Computed values

- HfZrCu3 in Cmcm, no. 63: r²SCAN+SOC volume 15.9 Å³ per atom
- L12 MnNi3 in Pm-3m, no. 221: PET-OMat-S (machine-learned potential) volume 11.2 Å³ per atom [measured: volume = 11.60 Å³/atom (diffraction)]
- Zr2GaSeS3 in C2/m: PET-OMat-S (machine-learned potential) volume 24.6 Å³ per atom
- Hf4Sb2AsP in P-3m1, no. 164: r²SCAN volume 21.1 Å³ per atom
- Au2Ni3Sn2 in R-3m, no. 166: r²SCAN volume 15.7 Å³ per atom
- Y3Lu3Ru4Ni2 in I4/mmm, no. 139: PET-OMat-S (machine-learned potential) volume 18.9 Å³ per atom
- KMgSbCl6 in P312, no. 149: GGA-PBEsol volume 29.4 Å³ per atom
- GaAl2Se3 in C2/m, no. 12: SevenNet-0+D3(BJ) (machine-learned potential) volume 24.2 Å³ per atom